Calculated properties

formula, symmetry, case, functional, result, observed
trigonal GaIn2As3, No. 156, -, PBE, unit-cell parameter a 4.274 Å; c lattice constant 10.48 Å, -
anatase-type ZrO2, I41/amd, -, r2SCAN, unit-cell parameter a 4.014 Å; c lattice constant 10.70 Å, -
tin, -, "slab cut parallel to the (100) plane, ca. 9 Å thick", PBEsol, unit-cell parameter a 3.161 Å; b 5.811 Å; average nearest-neighbor distance 3.001 Å; distance between the outermost atomic planes 5.565 Å, -
KHg2, Imma, -, r2SCAN, unit-cell parameter a 5.228 Å; b 8.020 Å; c lattice constant 9.018 Å, "a = 5.16, b = 8.1, c = 8.77 Å (diffraction, on the paper's own axes)"
CuAu-ordered In0.5Ga0.5P, No. 115, "Sn at the In position (Sn(In)), substituted fraction x = 1/8", PBE, unit-cell parameter a 4.055 Å; c lattice constant 5.765 Å; average distance from the dopant site to its 4 nearest neighbors 2.565 Å; relative change in mean atomic volume 0.989 %, -
HfZrS4, P2/m, -, r²SCAN+D3(BJ), unit-cell parameter a 5.851 Å; b 3.644 Å; c lattice constant 6.314 Å, -
trigonal Sn5Si7, No. 156, -, PBE, unit-cell parameter a 4.205 Å; c lattice constant 20.78 Å, -
rhombohedral ordered Ga0.5Al1.5O3, No. 146, "Si at the Al position (Si(Al)) (site 1 of 3), 8.33% Si substitution", PBE, unit-cell parameter a 4.887 Å; c lattice constant 13.28 Å; average distance from the dopant site to its 6 nearest neighbors 1.826 Å; relative change in mean atomic volume 0.879 %, -
rhombohedral ZnMgSiGeO6, No. 146, "Sb at the Mg position (Sb(Mg)), substituted fraction x = 1/4", PBE, unit-cell parameter a 4.973 Å; c lattice constant 14.40 Å; average distance from the dopant site to its 6 nearest neighbors 2.303 Å; relative change in mean atomic volume 6.237 %, -
tetragonal Al2Ni3Mn, No. 123, "Fe at the Ni position (Fe(Ni)) (next to 8 Al), substituted fraction x = 1/12", r2SCAN, unit-cell parameter a 2.894 Å; c lattice constant 8.571 Å; average distance from the dopant site to its 8 nearest neighbors 2.479 Å; relative change in mean atomic volume 0.203 %, -
rhombohedral ordered Sn0.2Si0.8C, No. 160, -, PBEsol, unit-cell parameter a 3.177 Å; c lattice constant 39.23 Å, -
tetragonal ordered Sn0.5Si0.25Ge0.25, No. 115, -, PBEsol, unit-cell parameter a 4.281 Å; c lattice constant 6.057 Å; mass density 5.058 g/cm³; average nearest-neighbor distance 2.614 Å; avg. distance from Ge to its 4 NNs 2.638 Å; avg. distance from Sn to its 4 NNs 2.622 Å, -
rhombohedral Pb2TlCsF6, No. 146, -, PBE, unit-cell parameter a 6.901 Å; c lattice constant 16.40 Å, -
hexagonal Y2La, No. 187, -, PBEsol, unit-cell parameter a 3.613 Å; c lattice constant 17.23 Å, -
monoclinic PtCoTi2Si2, No. 11, -, PBEsol, unit-cell parameter a 6.186 Å; b 3.713 Å; c lattice constant 7.091 Å; mass density 8.280 g/cm³; average nearest-neighbor distance 2.385 Å; conventional unit cell angle β 90.85 °, -
platinum diselenide, -, isolated sheet, PBE, unit-cell parameter a 3.747 Å; distance between the outermost atomic planes 2.616 Å, -